C18H4F4N4S4 (P-1): calculated and measured properties

Volume
- calculated, rVV10: 11.97 Å³/atom
- calculated, HSE06+D3: 12.56 Å³/atom
- calculated, r²SCAN+D3(BJ): 11.99 Å³/atom
- calculated, r²SCAN+rVV10: 11.8 Å³/atom
- calculated, r²SCAN+D4: 12.06 Å³/atom
- lab: 12.15 Å³/atom (93 K, diffraction)